compound, space group, case, method, remark, result, measured
rutile WO₂, P4₂/mnm, -, PBEsol, -, volume 11.0 Å³/atom, WO2 (P21/c): volume = 11.09 Å³/atom (diffraction)
ordered TiS₀.₅Se₁.₅, -, 2D slab, r²SCAN+rVV10, -, work function 5.48 eV, -
hafnium titanium tantalum nitride (HfTiTaN₃), P3m1, -, LDA, -, volume 10.2 Å³/atom, -
TaSi2CGe2, P3m1, at 3 GPa, PBEsol, "doubtful: the cells may differ in a second way, such as a distortion that only some of them made, so their differences needn't come from the stated change", change in volume -2.772 %, -
scandium gallium oxide (ScGaO₃), Pnma, +1.5% uniaxial strain along [001], PBE, -, "energy relative to the unstrained cell 1.658 meV/atom; uniaxial stress, positive in tension 3.540 GPa", -
LiBaBi intermetallic, P6̄m2, -, rSCAN, -, volume 34.1 Å³/atom, -
ordered Cd₀.₂₅Zn₀.₇₅S, P3m1, -, PET-OMat-S (machine-learned potential), -, formation energy -0.75 eV/atom, -
Ge₂SiC, P6̄m2, -, LDA, -, formation energy 1.32 eV/atom, -